DFT results

Crystal; Space group; System; Functional; Remark; ΔE_f [eV/atom]; experimental value
CuZr; Cmcm; -; MACE-MPA-0 (machine-learned potential); -; -0.14; -
WReS2Te2; P3m1; -; PBE+D3(BJ); -; -0.27; -
Zn2HfO4; Fd-3m; -; SevenNet-0+D3(BJ) (machine-learned potential); -; -2.23; -
AlB7P8; Imm2; -; DFT (LDA); doubtful: it includes the strain energy of another functional's geometry; 0.17; -
BaSnCO; P3m1; -; SevenNet-0 (machine-learned potential); -; -0.60; -
TiNbSi4; Amm2; -; DFT (PBE); doubtful: it includes the strain energy of another functional's geometry; -0.48; -
CoMo2; Fmmm; -; MACE-MPA-0 (machine-learned potential); -; 0.08; -
VNi2B12; C2/c; -; DFT (PBE); -; 0.09; -
YGa5N6; P-3m1; -; rSCAN; doubtful: it includes the strain energy of another functional's geometry; -0.41; -
B19 MoIr; Pmma; -; PET-OMAD-S (machine-learned potential); -; -0.33; -
CaSi2; P4132; -; DFT (PBE); -; -0.34; CaSi2 (6-layer polytype, R-3m): formation enthalpy -113.4 kJ/mol, or -0.3918 eV/atom (powder, 298 K, Knudsen effusion mass spectrometry and microbalance)
WMn; Cmmm; -; DFT (r2SCAN); doubtful: it includes the strain energy of another functional's geometry; 0.22; -
L10 CoPt; P4/mmm; ferromagnetic; DFT (PBEsol); -; -0.07; -
CsInBrF2; Imm2; -; PET-MAD-S 1.6 (machine-learned potential); -; -2.31; -
WMo3S6Te2; Imm2; -; r2SCAN+rVV10; doubtful: it includes the strain energy of another functional's geometry; -0.82; -
NaCuSn; P63/mmc; -; TPSS; doubtful: it includes the strain energy of another functional's geometry; 0.02; -
Hf2SnO6; Immm; -; DFT (LDA); doubtful: it includes the strain energy of another functional's geometry; -3.20; -
TaO2F; P4/mmm; -; DFT (PBEsol); -; -2.87; -
Ga2AlPAs2; P3m1; -; PET-OMat-S (machine-learned potential); -; -0.41; -
Ga3PAs2; I-4m2; -; SCAN; doubtful: it includes the strain energy of another functional's geometry; -0.39; -
CuInCr2Se6; R3; -; DFT (PBE); doubtful: it includes the strain energy of another functional's geometry; -0.34; -
TaSi4CGe4; Imm2; -; MACE-MPA-0 (machine-learned potential); -; 0.19; -
ScV2CoH6; Amm2; -; PET-OMat-S (machine-learned potential); -; -0.18; -
FeRu; Pm-3m; -; DFT (PBEsol); not the ground state; 0.21; -
Mg3SeTe2; P-3m1; -; revPBE; doubtful: it includes the strain energy of another functional's geometry; -0.90; -
HfSnS2Se2; -; 2D form; PET-OMAD-S (machine-learned potential); -; -0.88; -
Al2Cu; P4/mmm; -; DFT (PBE); -; -0.04; Al2Cu (I4/mcm): formation enthalpy -9.75 kcal/mol (298 K)
B1 barium monoselenide; -; -; PBE+D3; -; -2.10; formation enthalpy -89 kcal/mol (298.15 K)
Ca2WTeO8; I-4; -; DFT (PBEsol); -; -2.27; -
ScGaAlN3; I4mm; -; DFT (LDA); doubtful: it includes the strain energy of another functional's geometry; -1.55; -
PtNi5; P-3m1; -; MACE-MPA-0 (machine-learned potential); -; 0.04; -
KLiTa2O6; R3; -; rSCAN; doubtful: it includes the strain energy of another functional's geometry; -2.86; -